tetragonal ordered Cd0.5Zn1.5SnO3 (P4mm, No. 99) by rev-vdW-DF2 -> mean atomic volume 15.4 A^3/atom
C6H6S6 (P21/c), +2.4% uniaxial strain along [010], other dimensions held by r2SCAN+D3(BJ) -> electron band mass 1.61 m₀
L12 Pb3U by HSE06 hybrid DFT -> calculated band-gap energy 0.00 eV; vs measured: band gap = 0 eV (a metal, no gap)
rhombohedral Co3Ge3NiSi (R3, No. 146), biaxial ε_∥ = -0.8%, (10-10) plane by HSE06 hybrid DFT -> calculated band-gap energy 0.00 eV
Sn3Se4 (C2/m), -2% biaxial strain in the (001) plane by r2SCAN meta-GGA -> a-axis length 15.18 Å, lattice parameter b 3.948 Å, c-axis lattice parameter 7.153 Å, calculated density 5.790 g/cm³, mean NN distance 2.797 Å, minimum first-shell distance around Se 2.768 Å
tetragonal intermetallic GaMnIr2 (P4/mmm, No. 123) by PBEsol+SOC -> net magnetic moment μ 1.00 μB per atom
monoclinic nitrogen (C2/m, No. 12) by HSE06+D3 -> calculated band-gap energy 9.57 eV; vs measured: N2 (Pa-3): optical gap = 8.5 eV (film, 6 K, VUV absorption)
trigonal ordered Cd0.125Zn0.875Te (P3m1, No. 156) by DFT (PBEsol) -> hole effective mass m_h* harmonically averaged over directions 0.301 m₀
rhombohedral magnesium tin mercury sulfide (Mg2SnHg2S5) (R3m, No. 160), at 8 GPa by DFT (PBEsol) -> electronic DOS in a window of about ±0.2 eV centered on the Fermi energy 0.139 states/eV per atom
monoclinic ordered Mn8Sn0.5Ge0.5 (C2/m, No. 12), under uniaxial strain of +3.6% in the [010] direction, other dimensions fixed by DFT (PBEsol) -> strain energy 16.00 meV per atom, axial stress under uniaxial loading (tensile positive) 12.13 GPa
monoclinic AgAlGeS4 (C2, No. 5) by PBE0 -> reflectivity at 589 nm 15.75 %, index of refraction n for 589 nm light 2.316, extinction coefficient at 589 nm 0.000, index of refraction n for 193 nm light 2.645, extinction coefficient at 193 nm 0.998
YSiGe (P-6m2), P-6m2 order with 100% unlike pairs by PET-OMat-S (machine-learned potential) -> highest Γ-point phonon frequency of the simulation cell 272.9 cm-1, ΔE vs. P6/mmm order 16.28 meV per atom
trigonal ordered Cs0.5K2.5P (P3m1, No. 156) by PBEsol+D3(BJ) -> ΔE_f -0.28 eV atom⁻¹
LuCu2Al3 (P6/mmm) by HSE06 hybrid DFT (remark: doubtful: it includes the strain energy of another functional's geometry) -> ΔE_f -0.42 eV atom⁻¹
rhombohedral Ge4S7Sb2 (R-3m, No. 166), -2% [1-100] uniaxial strain by rev-vdW-DF2 (remark: doubtful) -> electron band mass 0.22 m₀
SnSiO4 (F-43m) by r2SCAN meta-GGA -> ΔE_f -2.14 eV atom⁻¹